Computed values

According to AMSET without the carriers' screening of phonons (r2SCAN's bands fitted to HSE06's, with spin-orbit coupling), galenobismutite (PbBi$_2$S$_4$) has a share of polar phonons in the pure crystal's scattering of holes at 600 K of 98 %, a ratio of the best axis's peak power factor with holes at 600 K by AMSET to the worst axis's at that doping of 1.7, a peak power factor with holes at 600 K by AMSET along the best axis of 6.0 μW/(cm K²), a conductivity with 10¹⁹ holes per cm³ at 600 K by AMSET of 18 S/cm and a mobility with 10¹⁹ holes per cm³ at 600 K by AMSET of 11 cm²/(V s).
At the Boltzmann equation in PET-MAD, on a structure that the potential relaxed and DFT didn't level, alpha-vanadium pentoxide (Pmmn) (temperature: 300) shows a mean lattice thermal conductivity at 300 K by the Boltzmann equation in a learned potential of 5.52 W/(m K), a lattice thermal conductivity in its best direction at 300 K by the Boltzmann equation in a learned potential of 9.22 W/(m K), a lattice thermal conductivity in its worst direction at 300 K by the Boltzmann equation in a learned potential of 2.05 W/(m K), a ratio of the best direction's lattice thermal conductivity to the worst's at 300 K by the Boltzmann equation in a learned potential of 4.49, a mean lattice thermal conductivity with one isotope of each element at 300 K by the Boltzmann equation in a learned potential of 5.54 W/(m K) and a mean width of the phonons, as a share of their frequency, at 300 K by the Boltzmann equation in a learned potential of 2.71 %. When V2O5 (Pmmn) is measured, the thermal conductivity is 4.4 W/(m K) (298 K).
According to HSE06, Sr$_3$Ga$_3$SbSi$_2$O$_{14}$ (P321) has an energy of formation of -2.56 eV/atom.
According to r2SCAN+rVV10, xenotime thulium phosphate has a volume of 11.4 Å³/atom. Experiment gives it a volume of 11.62 Å³/atom (diffraction).
According to r2SCAN, V$_3$GeN (Cmcm) has a density of 6.78 g/cm³, an energy above competing phases of 18 meV/atom, a cohesive energy of 5.34 eV/atom and a states at Fermi level of 0.73 per eV per atom.
According to r2SCAN, HfZrCN (R3m) has an energy of formation of -1.54 eV/atom.
According to r2SCAN, Tb$_2$FeCo$_2$ (Immm) (remark: 4f moments left out) has a largest atomic moment of 2.76 μB, a magnetisation of 0.00 T, a size of the spin polarisation at Fermi level of 0.00 % and a lead of parallel spins over the best other order of -44 meV per magnetic atom.
According to r2SCAN+rVV10, NaBa3In (Cmcm) has an energy of formation of -0.24 eV/atom.
According to Boltzmann equation in r2SCAN, Sr4CaO5 (R-3m) (temperature: 600) has a mean lattice thermal conductivity in r2SCAN at 600 K of 3.5 W/(m K), a lattice thermal conductivity in its worst direction at 600 K by the Boltzmann equation in r2SCAN of 3.29 W/(m K), a ratio of the best direction's lattice thermal conductivity to the worst's at 600 K by the Boltzmann equation in r2SCAN of 1.09, a mean width of the phonons, as a share of their frequency, at 600 K by the Boltzmann equation in r2SCAN of 6.77 % and a share of the lattice thermal conductivity that is tunnelling between modes at 600 K by the Boltzmann equation in r2SCAN of 11.91 %.
At the r2SCAN level, the (114) surface plane of TaNb$_{12}$In$_3$ (Pmmm) shows a surface energy of 2.18 J/m2.
According to r2SCANh, calcium pyroniobate (Ca$_2$Nb$_2$O$_7$) (Cmcm) has a computed least direct gap of 3.59 eV, a computed band gap with spin-orbit coupling of 3.55 eV, a density of 4.31 g/cm³ and an energy above competing phases of 46 meV/atom. Experimentally, Ca2Nb2O7 (phase not stated) has a band gap of 4.3 eV (powder) and a density of 4.496 g/cm³ (from XRD lattice parameters).
According to r2SCAN, wurtzite-kesterite copper zinc silicon sulfide has an energy of formation of -0.68 eV/atom.
At the r2SCAN+rVV10 level, antifluorite Rb2O (Fm-3m) shows a net moment of 0.00 μB/atom.
According to Boltzmann equation in r2SCAN, Ca$_8$Ga$_8$O$_{19}$ (Cm) has a share of the lattice thermal conductivity that is tunnelling between modes at 300 K by the Boltzmann equation in r2SCAN of 39.73 %, a ratio of the best direction's lattice thermal conductivity to the worst's at 300 K by the Boltzmann equation in r2SCAN of 1.17, a lattice thermal conductivity in its worst direction at 300 K by the Boltzmann equation in r2SCAN of 2.13 W/(m K), a mean width of the phonons, as a share of their frequency, at 300 K by the Boltzmann equation in r2SCAN of 5.13 % and a mean lattice thermal conductivity in r2SCAN at 300 K of 2.34 W/(m K).
According to r2SCANh, ordered Na$_{0.5}$Li$_{0.5}$O (P6$_3$/mmc) has a computed band gap of 3.36 eV.
According to r2SCAN+rVV10, the (11$\bar{2}$0) surface plane of Zr$_5$CuBi$_3$ (P6$_3$/mcm) has a work function of 4.01 eV.
According to r2SCAN, Co$_6$AlGe (P4/mmm) has a volume of 11.3 Å³/atom.
According to r2SCAN, Sc2Ti2O7 (Fd-3m) has a volume of 10.7 Å³/atom.
According to r2SCAN+U, pyrochlore Lu2V2O7 (Fd-3m) has a volume of 11.0 Å³/atom.
At the r2SCAN level, Sc4AsS3 (R-3m) shows a net moment of 0.00 μB/atom.
According to r2SCAN, Y$_2$Zr$_2$N$_3$ (R$\bar{3}$m) has a volume of 15.4 Å³/atom.
According to r2SCAN0, MgGaF$_5$ (P$\bar{1}$) has a computed band gap of 9.51 eV.
At the r2SCAN+rVV10 level, TaTe$_3$ (Cmcm) shows a density of 8.71 g/cm³, an energy above competing phases of 15 meV/atom, a cohesive energy of 4.29 eV/atom and a states at Fermi level of 0.43 per eV per atom.
According to r2SCAN, the (102) surface plane of Nb$_3$C$_2$ (Fddd) has a surface energy of 2.47 J/m2.
At the r2SCAN0 level, Ag$_2$TeF$_6$ (P4$_2$/mnm) shows a computed band gap of 5.01 eV.
At the r2SCAN level, Ni$_2$V$_4$O$_9$ (Cc) shows a density of 5.31 g/cm³, an energy above competing phases of 27 meV/atom and a cohesive energy of 5.83 eV/atom.
According to Meep, on r2SCAN+rVV10, CaRhBi (Pnma) (gap: HSE06) has a mask's difference in best focus between two pitches of 6.0 nm and a contrast of the mask's dense lines of 97.0 %.
According to PET-MAD scaled to r2SCAN, in a cluster expansion on structures that the potential relaxed and DFT didn't, ordered Zr$_{0.75}$Ti$_{0.25}$N (R$\bar{3}$m) (pair: Ti Zr) has a disordering temperature by a learned potential's cluster expansion, scaled to DFT of 150 K, a temperature of full disorder by a learned potential's cluster expansion, scaled to DFT of 160 K, a share of antisites at 1000 K by a learned potential's cluster expansion, scaled to DFT of 75 % and an ordering energy by a learned potential's cluster expansion, scaled to DFT of 5 meV per atom.
At the HSE06 level, wurtzite-stannite Cu$_2$HgGeS$_4$ (Pmn2$_1$) shows a computed band gap of 1.19 eV. In the lab, it shows a band gap of 1.6 eV (high-temperature orthorhombic).
At the r2SCAN level, NaAg$_2$GaF$_6$ (P2$_1$/c) shows a density of 5.43 g/cm³, an energy above competing phases of -11 meV/atom and a cohesive energy of 3.77 eV/atom.
According to r2SCAN+rVV10, the (01$\bar{1}$8) surface plane of ZnGaSbTe (R3m) has a surface energy of 0.56 J/m2.
At the r2SCAN+U level, Zn$_2$Ti$_3$O$_8$ (P6$_3$mc) shows a share of the heat-carrying phonons' scattering that is by four-phonon collisions at 300 K by the Boltzmann equation in r2SCAN+U of 14.3 %.